r2SCAN+D3(BJ) run on MgGeO3 (#11), +2.4% biaxial strain in the (001) plane finished: calculated minimum direct band gap = 3.837 eV; vs experiment: unstrained MgGeO3 (Pbca): optical gap 5.68 eV (polycrystal, 295 K, diffuse reflectance)
OFR2 run on CaZnSn (#186), at 1 GPa finished: cell volume per atom = 22.5 Å^3/atom; vs experiment: CaZnSn (P63mc) at ambient pressure: volume 23.86 Å³/atom (diffraction)
GGA-PBEsol run on B2 CoAl, +3% biaxial strain in the (111) plane, other dimensions held (remark: without LO-TO splitting) finished: highest Γ-point phonon frequency = 333 cm^-1
r2SCAN+SOC run on Ag4InSn (#38) finished: N(E) within ~0.4 eV of EF = 0.242 states/eV per atom
r²SCAN run on Ti3MoN4 (#187) finished: enthalpy of formation = -1.40 eV per atom
r2SCAN+SOC run on rock-salt CrC finished: net magnetization = 0.94 μB/atom
r²SCAN run on Sn5Ge4Si3 (#8) finished: calculated electronic band gap = 0.00 eV
GGA-PBEsol run on LiAlGe (F-43m) finished: enthalpy of formation = -0.30 eV per atom